Computed values

formula	space group	experimental value	theory	V/N [Å³ per atom]
Cd$_{2}$HgSSe$_{2}$	Imm2, No. 44	-	PET-OMAD-S (machine-learned potential)	27.2
Pt$_{3}$Au	Pm$\bar{3}$m, No. 221	-	SevenNet-0 (machine-learned potential)	16.3
Ga$_{3}$Al$_{2}$P$_{5}$	Cm, No. 8	-	GFN1-xTB (tight binding)	22.1
awaruite (FeNi$_{3}$)	-	volume 11.14 Å³/atom (diffraction)	EAM (force field)	11.1
AuAg3	R-3m	-	EAM (force field)	16.9
CdSnAsP	Cc	-	r²SCAN	26.9
Mg$_{4}$CdS$_{5}$	I$\bar{4}$m2, No. 119	-	PET-OMAD-S+D3(BJ) (machine-learned potential)	22.3
YBi$_{2}$SbS$_{6}$	Cm, No. 8	-	PBE+D3(BJ)	24.9
LiAlO$_{2}$	Pna2$_{1}$, No. 33	LiAlO2 (P41212): volume 10.43 Å³/atom (345 K, diffraction)	GGA-PBEsol	10.1
PaSO	F$\bar{4}$3m, No. 216	-	r²SCAN	18.2
Ge$_{2}$Bi$_{3}$SbTe$_{8}$	Pm, No. 6	-	rev-vdW-DF2	32.2
TiGe$_{2}$O$_{6}$	C2, No. 5	-	GGA-PBE	16.1
ilmenite-type ZnSnO3	R-3	-	PET-OMAD-S (machine-learned potential)	11.4
Sr$_{2}$HfTiO$_{6}$	I4/m, No. 87	-	SevenNet-0 (machine-learned potential)	13.1
TiMoN	I41md	-	PET-OMat-S (machine-learned potential)	12.4
Cd$_{4}$Te$_{3}$Se	P$\bar{4}$3m, No. 215	-	LDA	31.6
KNa$_{3}$Te$_{2}$O$_{6}$	P$\bar{3}$, No. 147	-	SCAN	16.0
wurtzite MgO	-	MgO (Fm-3m): volume 9.44 Å³/atom (diffraction)	PET-OMat-S (machine-learned potential)	12.2
Co$_{3}$Cu	C2/m, No. 12	-	GGA-PBEsol	10.6
HgZnSe2	P3m1	-	GGA-PBEsol	25.6
S	P3$_{2}$21, No. 154	S (Fddd): volume 26.15 Å³/atom (293 K, diffraction)	r²SCAN+rVV10	24.7
Sr$_{2}$RuPbO$_{6}$	C2/m, No. 12	-	MACE-MPA-0 (machine-learned potential)	13.8
PtCu	C2/m	-	r²SCAN	13.6
GeSiO4	P21	-	MACE-MPA-0 (machine-learned potential)	15.9